{"formula": "ZrZn3", "sg": "Pm-3m", "xc": "r²SCAN", "net magnetic moment [μB per atom]": 0.00}
{"formula": "Li2AgSb", "sg": "Cmcm", "xc": "HSE06 with spin-orbit coupling", "theoretical band gap [eV]": 0.58}
{"formula": "Pd2GaAlOs4As4Te6", "sg": "P-1", "case": "(100) surface, slab: large", "xc": "the study of adsorption in HSE06+D4 (starting from r²SCAN+rVV10's structures)", "adsorption energy of CO by HSE06+D4 [eV]": -0.73}
{"formula": "KTlLa2Se4", "sg": "P2/m", "xc": "r²SCAN+rVV10", "density [g/cm³]": 5.47, "energy above competing phases [meV/atom]": -1, "cohesive energy [eV/atom]": 4.69}
{"formula": "Rb4NaTiWO3F9(11-1) surface", "sg": "Pm", "xc": "r²SCAN", "surface energy [J/m²]": 0.26}
{"formula": "Ca4Mg3Ag2Cd3As8", "sg": "P3m1", "xc": "r²SCAN", "shear modulus [GPa]": 29, "Young's modulus [GPa]": 74}
{"formula": "La2GaAlO6", "sg": "R-3", "xc": "r²SCAN", "formation energy [eV per atom]": -3.29}
{"formula": "Fe2Al3Si3", "sg": "P21/c", "xc": "r²SCAN", "shear modulus [GPa]": 100, "Young's modulus [GPa]": 248}
{"formula": "K2NaRuO5", "sg": "P31", "case": "V_O (q = 0) center, O-rich", "xc": "r²SCAN", "formation energy [eV]": 0.58}
{"formula": "germanium arsenide (GeAs)", "sg": "C2/c", "experimental value": "GeAs (monoclinic layered, C2/m): band gap = 0.8 eV (single crystal, 77 K, scanning tunnelling spectroscopy)", "xc": "r²SCANh", "theoretical band gap [eV]": 1.96}
{"formula": "Gd2MgHfO6", "sg": "P21/c", "xc": "r²SCANh", "formation energy [eV per atom]": -3.62}
{"formula": "AgV2F7(011) surface", "sg": "P-1", "xc": "r²SCAN", "remark": "may be polar", "surface energy [J/m²]": 0.54}